When La$_3$AlO$_6$ (Cmc2$_1$, No. 36) is calculated with r2SCAN, of the electrons alone, at long wavelengths, the optical refractive index is 1.974 and the birefringence Δn is 0.018.

We ran DFT-HSE06 on K$_2$Mg(CO$_3$)$_2$ (R-3m, No. 166) and found that its magnetic moment per atom is 0.00 μB per atom.

We ran r2SCAN+rVV10 on Cs$_4$Te$_2$Cl$_3$ (P4/mmm, No. 123) and found that its smallest principal plasma frequency ħω_p is 0.00 eV, its solar absorptance of a flat surface is 44 %, its −ε′/ε″ (633 nm) is 3.49, its reflectance at 633 nm is 63 % and its luminous transmittance T$_{lum}$ at a film thickness of 10 nm is 97 %.

We ran an independent-particle absorption spectrum (r2SCAN, shifted to HSE06's gap) on BaTeO$_3$ (P2$_1$/m, No. 11) and found that its photon energy at which the absorption coefficient reaches 1 μm⁻¹ is 3.90 eV, its independent-particle electronic dielectric constant is 3.77, its Abbe number (ν$_d$) is 24.0, its spread in the absorption edge across light polarizations is 0.77 eV, its abs. coeff. (240 nm) is 29.78 per μm and its calculated absorption onset offset E$_{onset}$ − E$_g$ is 0.01 eV.

We ran DFT-r2SCAN on zinc blende MgTe and found that its magnetic moment per atom is 0.00 μB per atom.

When defect chalcopyrite Hg$_2$GeSe$_4$ (I-4, No. 82) is calculated with r2SCAN with spin-orbit coupling, the bandgap computed using r2SCAN with SOC is 0.73 eV. Measurements on it find a band gap of 1.17 eV (powder, UV-vis diffuse reflectance).

We ran DFT-r2SCAN on Au$_2$ScInS$_4$ (P2/m, No. 10) and found that its magnetic moment per atom is 0.00 μB per atom.

When Tl$_2$PbSiTe$_4$ (I-42m, No. 121) is calculated with r2SCAN+rVV10, the static dielectric constant κ is 23.2.

When KGa$_3$ (I-4m2, No. 119) is calculated with derived from G₀W₀@r2SCAN (with r2SCAN's spin-orbit coupling added), the calculated abs(E$_g$(G0W0+SOC) − 0.95 eV) is 0.35 eV.

We ran Boltzmann equation in r2SCAN on RhBO$_3$ (R-3c, No. 167) (temperature: 300, grain: 20) and found that its mean κ$_{lat}$ at T = 300 K obtained by solving the phonon Boltzmann equation with r2SCAN force constants is 63.10 W m-1 K-1 and its κ$_L$ (r2SCAN, T = 300 K, grain size 20 nm) is 11.7 W m-1 K-1.

When BaThF$_6$ (Pm-3, No. 200) is calculated with DFT-r2SCAN, the cell volume per atom is 12.9 Å^3/atom.

When KBiF6 (Ia-3) is calculated with r2SCAN+rVV10, the minimum optical phonon frequency at q = 0 is -34 cm⁻¹ and the maximum zone-center phonon frequency with LO-TO splitting is 595 cm⁻¹.

When Li$_2$ScAl (I4/mmm, No. 139) is calculated with DFT-r2SCAN, the cell volume per atom is 17.2 Å^3/atom.

We ran DFT-r2SCAN on VNi$_2$P$_2$ (R-3m, No. 166) and found that its magnetic moment per atom is 0.28 μB per atom.

When CaPtAl (Pnma, No. 62) is calculated with DFT-r2SCAN, the solar absorptance of a flat surface is 38 %, the −ε′/ε″ (633 nm) is 0.50, the reflectance at 633 nm is 59 % and the visible light transmittance of a film 10 nm thick is 35 %.

We ran r2SCAN, for one domain at 0 K on wurtzite LiF and found that its absolute c-axis piezoelectric strain coefficient d$_{33}$ is 30.9 pC/N.

We ran DFT-HSE06 on OsSe$_2$ (Pnnm, No. 58) and found that its calculated electronic band gap is 0.95 eV.

We ran DFT-r2SCAN on MgAl2Se4 (R-3m) and found that its cell volume per atom is 24.6 Å^3/atom.

When NaPF$_6$ (R-3, No. 148) is calculated with DFT-HSE06, the calculated lowest direct bandgap is 10.21 eV.

We ran DFT-HSE06 on InCrS$_3$ (R3c, No. 161) and found that its calculated electronic band gap is 1.87 eV.

When GeO$_2$ (Pna2$_1$, No. 33) is calculated with r2SCAN+rVV10, the density is 3.94 g/cc, the energy relative to the most stable decomposition products is 129 meV atom⁻¹ and the atomisation energy per atom is 5.03 eV per atom. Experimentally, GeO2 (phase not stated) has a density of 4.25 g/cm³ and a cohesive energy of 5.01 eV per atom (heats of formation).

When Tc3O8F5 (P-1) is calculated with DFT-HSE06, the calculated lowest direct bandgap is 3.54 eV.

We ran DFT-PBEsol on BaThSb$_2$Se$_2$ (Pm, No. 6) and found that its magnetic moment per atom is 0.00 μB per atom.

When BaPd$_2$Cd$_2$ (I4/mmm, No. 139) is calculated with DFT-r2SCAN, the ρ$_{ph}$(300 K) along the best-conducting direction (r2SCAN) is 10.55 μΩ cm, the r2SCAN electrical resistivity anisotropy ratio (max/min) is 2.01, the ρ$_{ph}$(77 K) from Ziman's formula with r2SCAN is 2.68 μΩ cm, the phonon-limited temperature coefficient of resistivity α (r2SCAN, 300 K) is 0.34 % per K, the Drude relaxation time at 300 K is 20.8 fs and the r2SCAN plasma frequency is 4.31 eV.

When Cs$_2$SrP$_6$ (P6/m, No. 175) is calculated with r2SCAN+rVV10 with independent particles and HSE06's gap, where absorption reaches 1 per μm (remark: 0.91 eV above the gap), the photon energy at which the absorption coefficient reaches 1 μm⁻¹ is 2.10 eV.

We ran TASK on LiWO2(PO4) (P1) and found that its calculated smallest vertical gap minus fundamental gap at the TASK level is 0.18 eV.

When Cs2SnBr6 (P-3m1) is calculated with r2SCAN+rVV10, the density is 4.58 g/cc, the energy relative to the most stable decomposition products is 32 meV atom⁻¹ and the atomisation energy per atom is 2.97 eV per atom.

When Bi2S3 (R-3m) is calculated with r2SCAN+rVV10, the minimum optical phonon frequency at q = 0 is 41 cm⁻¹, the maximum zone-center phonon frequency with LO-TO splitting is 269 cm⁻¹ and the mean polar phonon frequency is 107 cm⁻¹.

When YCl$_3$ (P6$_3$/mmc, No. 194) is calculated with the Bethe-Salpeter equation (on r2SCAN's bands), the BSE binding energy of the lowest singlet exciton is 1.173 eV, the E(first bright exciton) − E(S$_1$) is 488 meV, the total oscillator strength per unit volume of the lowest-energy bright exciton is 0.93 per nm³, the oscillator strength of the first bright exciton along its strongest polarization direction is 2.8 per nm³ and the energy of the lowest singlet exciton relative to the lowest triplet is 47.4 meV.

When Na2ZnCoF6 (C2/m) is calculated with r2SCAN+U, the cell volume per atom is 11.3 Å^3/atom.

We ran DFT-r2SCAN on defect chalcopyrite HgAl$_2$Se$_4$ (I-4, No. 82) and found that its conduction-band effective mass is 0.21 m₀.

When InTeCl (Pnnm, No. 58) is calculated with DFT-HSE06, the calculated electronic band gap is 2.45 eV.